DFT results

Task: estimate the rVV10 result for Ga3PAs2 (Immm, no. 71).
Answer: mean atomic volume 19.6 Å³/atom

Task: estimate the MACE-MPA-0 (machine-learned potential) result for Co7Ni5 (Pmm2, no. 25).
Answer: mean atomic volume 10.9 Å³/atom

Task: estimate the OFR2 result for Mg2Al (C2/c, no. 15).
Answer: mean atomic volume 19.7 Å³/atom

Q: What does GGA-PBEsol give for AlB2-type CrB2 (P6/mmm)?
A: The mean atomic volume is 7.4 Å³/atom.
When it is measured, the volume is 7.82 Å³/atom (diffraction).

Q: What does r²SCAN give for NaNdSe2 (R-3m, no. 166)?
A: The mean atomic volume is 27.3 Å³/atom.

Task: estimate the GGA-PBEsol result for V9Ir (C2/m, no. 12).
Answer: mean atomic volume 13.0 Å³/atom

Q: What does GGA-PBEsol give for Cu2CaGeTe4 (Aem2, no. 39)?
A: The mean atomic volume is 27.8 Å³/atom.

Q: What does PET-OMAD-S (machine-learned potential) give for Ti3Al7 (C2/m, no. 12)?
A: The mean atomic volume is 15.5 Å³/atom.

Q: What does r²SCAN give for Cd3Zn5Te8 (R3m) (at 1.5 GPa)?
A: The mean atomic volume is 30.1 Å³/atom.

Task: estimate the PET-OMat-S (machine-learned potential) result for Ag2ZnAlTe4 (C2).
Answer: mean atomic volume 31.0 Å³/atom

Q: What does r²SCAN give for HfN (P63/mmc)?
A: The mean atomic volume is 11.6 Å³/atom.
In experiments on HfN (Fm-3m), the volume is 11.53 Å³/atom (diffraction).

Q: What does HSE06+D3 give for C4H3N3 (Pc)?
A: The mean atomic volume is 10.9 Å³/atom.
In the lab, it shows a volume of 10.74 Å³/atom (158 K, diffraction).

Q: What does LDA give for BSc3N4 (Imm2)?
A: The mean atomic volume is 11.8 Å³/atom.

Task: estimate the r2SCAN0 result for ZnPb2S2Se (C2, no. 5).
Answer: mean atomic volume 25.3 Å³/atom

Q: What does GGA-PBEsol give for beta-Li3TaO4 (C2/c) (+1% uniaxial strain along [001])?
A: The mean atomic volume is 9.3 Å³/atom.
In experiments on unstrained Li3TaO4 (C2/c), the volume is 9.43 Å³/atom (293 K, diffraction).

Q: What does PET-OMat-S (machine-learned potential) give for NpCu4Al8 (I4/mmm, no. 139)?
A: The mean atomic volume is 15.3 Å³/atom.

Task: estimate the r²SCAN result for Ta2Co3Al3 (P4mm, no. 99).
Answer: mean atomic volume 13.6 Å³/atom

Q: What does GGA-PBEsol give for Tl2CaMn2Te4 (C2/m)?
A: The mean atomic volume is 30.2 Å³/atom.

Q: What does TPSS give for Ga3Al2P4As (R3m, no. 160) ((0001)-plane biaxial strain: +0.5%)?
A: The mean atomic volume is 21.3 Å³/atom.

Q: What does LDA give for PdSi2 (Fm-3m)?
A: The mean atomic volume is 15.7 Å³/atom.

Q: What does r²SCAN give for SrTa2O6 (C2/m, no. 12) ((100)-plane biaxial strain: +0.5%)?
A: The mean atomic volume is 14.9 Å³/atom.
In the lab, unstrained SrTa2O6 (Pnma) shows a volume of 13.12 Å³/atom (diffraction).

Q: What does r²SCAN give for Mn2CoSn (F-43m, no. 216) (under 20 GPa)?
A: The mean atomic volume is 13.1 Å³/atom.

Q: What does r2SCAN+D3(BJ) give for InSbSeTe2 (R3m, no. 160)?
A: The mean atomic volume is 30.1 Å³/atom.

Q: What does r²SCAN give for PdAu (R-3m)?
A: The mean atomic volume is 16.2 Å³/atom.